First-principles data

DFT (r2SCAN) predicts that Co2NbSi2 (space group I4/mmm, #139) has a volume per atom of 12.6 Å³/atom. rVV10 predicts that TeBiI (space group P3m1, #156) has a volume per atom of 39.1 Å³/atom. DFT (r2SCAN) gives MgAu3B (space group Pm-3m) a volume per atom of 16.7 Å³/atom. HSE03 predicts that trigonal barium silicide (at 0.5 GPa) has a volume per atom of 25.1 Å³/atom. In experiments on BaSi2 (P-3m1) at ambient pressure, the volume is 25.20 Å³/atom (diffraction). DFT (r2SCAN) predicts that ordered Ta0.5Nb0.5Pt (space group C2/m, #12) has a volume per atom of 16.2 Å³/atom. DFT (PBEsol) gives LaYTa2O8 (space group P2, #3) (+2.4% biaxial strain in the (001) plane) a volume per atom of 13.2 Å³/atom. DFT (r2SCAN) gives Be3Hg2SSe4 (space group R3m, #160) a volume per atom of 21.0 Å³/atom. rSCAN predicts that ordered Ge0.875Si0.125 (space group P-43m, #215) has a volume per atom of 22.5 Å³/atom. vdW-DF2 predicts that Nb5Mo3 (space group P4/mmm) has a volume per atom of 18.2 Å³/atom. hybrid DFT (HSE06) predicts that quartz-type germanium(IV) oxide (+3% biaxial strain in the (0001) plane) has a volume per atom of 14.7 Å³/atom. As measured, unstrained GeO2 (P3221) has a volume of 13.53 Å³/atom (diffraction). PET-OMat-S (machine-learned potential) predicts that CrB-type yttrium monosilicide (-1.6% uniaxial strain along [100]) has a volume per atom of 21.5 Å³/atom. TM gives BaCaNiSbO6 (space group F-43m, #216) a volume per atom of 12.3 Å³/atom. PET-OMAD-S (machine-learned potential) predicts that Al7P2AsSb4 (space group R3m, #160) has a volume per atom of 25.5 Å³/atom. MACE-MPA-0 (machine-learned potential) predicts that Ca2SrHf2O7 (space group I4/mmm) has a volume per atom of 14.3 Å³/atom. DFT (PBEsol) gives LiCuS (space group F-43m, #216) a volume per atom of 13.7 Å³/atom. rigid-ion Morse (force field) predicts that dinickel orthosilicate spinel (-0.8% biaxial strain in the (110) plane) has a volume per atom of 9.4 Å³/atom. As measured, unstrained Ni2SiO4 (Fd-3m) has a volume of 9.30 Å³/atom (296 K, diffraction). LAK predicts that ZnBiAsSe (space group R3m) has a volume per atom of 31.1 Å³/atom. PET-OMAD-S (machine-learned potential) predicts that Mo3IrAgAl3 (space group P3m1) has a volume per atom of 16.2 Å³/atom. optB88-vdW predicts that Au3TaSeTe3 (space group R3m, #160) has a volume per atom of 30.8 Å³/atom. PET-OMat-S (machine-learned potential) predicts that ordered Sn0.5Si0.5C (space group Cm, #8) has a volume per atom of 13.5 Å³/atom. PBEsol+D3(BJ) gives SrCuZn2Ga (space group Imm2) a volume per atom of 18.1 Å³/atom. DFT (r2SCAN) predicts that Zr6Al2GaC3 (space group C2/m, #12) (-3% biaxial strain in the (001) plane) has a volume per atom of 16.5 Å³/atom. Stillinger-Weber (force field) predicts that Cd2Hg3STe4 (space group Cm, #8) (-0.8% uniaxial strain along [010]) has a volume per atom of 31.7 Å³/atom. PET-OMAD-S (machine-learned potential) gives ordered Ta0.5Nb0.5Ni (space group P4/mmm, #123) a volume per atom of 13.9 Å³/atom.